Computed values

[DFT (PBEsol)] YAlCO (R-3m), -2.4% uniaxial strain along [11-20]: volume per atom = 13.0 Å³/atom
[DFT (PBEsol)] Mo-Au compound MoAu7 (No. 187): volume per atom = 16.8 Å³/atom
[DFT (PBEsol)] calcium silver oxide CaAgO2 (No. 123): volume per atom = 12.7 Å³/atom
[DFT (PBEsol)] Li-Ca-Zn-Sn compound LiCa5Zn5Sn (No. 44): volume per atom = 22.6 Å³/atom
[PET-OMat-S (machine-learned potential)] Y-Ti-Au compound YTiAu6 (No. 1), P1 ordered phase, 50% dissimilar pairs: volume per atom = 18.7 Å³/atom
[DFT (r2SCAN)] barium palladium gallium arsenide Ba2Pd6GaAs (No. 166), -1.5% axial strain in the [0001] direction: volume per atom = 21.8 Å³/atom
[HSE06+D3] Hf2TiS5Se (No. 8): volume per atom = 22.1 Å³/atom
[SevenNet-l3i5 (machine-learned potential)] niobium oxide NbO2 (No. 12): volume per atom = 14.0 Å³/atom [lab value: NbO2 (I41/a): volume = 11.68 Å³/atom (diffraction)]
[DFT (PBEsol)] Co-Ni-Cd compound CoNi2Cd (No. 123): volume per atom = 12.5 Å³/atom
[rVV10] C4H10N4Te2 (No. 2), under 4 GPa: volume per atom = 9.8 Å³/atom
[rev-vdW-DF2] K2PdBr6 (R-3): volume per atom = 29.6 Å³/atom
[optB88-vdW] CsGeI2Br (No. 47): volume per atom = 40.1 Å³/atom
[DFT (PBEsol)] tin telluride SnTe2 (No. 164): volume per atom = 30.1 Å³/atom
[SevenNet-0+D3(BJ) (machine-learned potential)] Ga3Al5N8 (Pm), Pm order with 50% unlike pairs: volume per atom = 10.8 Å³/atom
[DFT (PBEsol)] Si3GeC4 (No. 38), under 3 GPa: volume per atom = 11.0 Å³/atom
[MACE-MPA-0 (machine-learned potential)] Nd-Mn-Re-Sn compound Nd2MnReSn2 (No. 115): volume per atom = 24.4 Å³/atom